PET-OMAD-S (machine-learned potential) run on HfO5W [I4mm] finished: average volume per atom = 19.2 A^3/atom
revPBE+D3 run on ordered GaAs0.5P0.5 [Cm] finished: directional harmonic mean hole mass ⟨1/m_h*⟩⁻¹ = 0.201 m_e
DFT (PBE) run on Ca2Co9Mg [R3m] finished: enthalpy of formation = 0.06 eV atom⁻¹
PET-OMat-S (machine-learned potential) run on A15 Nb3Pt [Pm-3n], -1% uniaxial strain along [110] finished: energy difference ΔE with respect to the unstrained lattice = 1.039 meV/atom, uniaxial normal stress (compression negative) = -1.960 GPa
PET-OMAD-S (machine-learned potential) run on ordered MoS0.5SeTe0.5 [P3m1], P3m1 order with 23% unlike pairs (remark: doubtful: it includes the strain energy of another functional's geometry) finished: relative energy taking the P3m1 atomic ordering with 8% unlike-species pairs as zero = -1.206 meV/atom
MACE-MPA-0 (machine-learned potential) run on ordered Hg0.25Cd0.75S0.75Se0.25 [P3m1] (remark: without LO-TO splitting) finished: highest phonon wavenumber at q = 0 (without LO–TO splitting) = 267 cm⁻¹
DFT (PBE) run on CCd3Se [Pmmm] finished: average volume per atom = 21.7 A^3/atom
DFT (PBE) run on rhombohedral GeSe (remark: without LO-TO splitting) finished: highest phonon wavenumber at q = 0 (without LO–TO splitting) = 155 cm⁻¹ [experiment: GeSe (gamma, hexagonal layered, P63mc): highest zone-centre phonon = 269 cm⁻¹ (Raman spectroscopy)]
rev-vdW-DF2 run on MoP [P6_3/mmc] finished: theoretical band gap = 0.00 eV [experiment: MoP (P-6m2): band gap = 0 eV (a metal, no gap)]
PBE+D3(BJ) run on AlB3N3P [Pmm2] finished: softest optical mode frequency at q = 0 (negative if unstable) = 53.39 cm⁻¹, mean electronic dielectric constant ε_∞ = 6.715, orientationally averaged refractive index in the long-wavelength limit = 2.591
DFT (PBEsol) run on SnTiC2 [R-3m], at 6 GPa finished: a-axis length = 3.186 angstrom, c = 15.39 angstrom, density = 7.016 g cm⁻³, mean NN distance = 2.218 angstrom, shortest C nearest-neighbour distance = 2.191 angstrom, longest C bond length in the first coordination shell = 2.297 angstrom
PBE+D3(BJ) run on Al4SeS3 [P3m1] finished: average electron effective mass = 0.51 m_e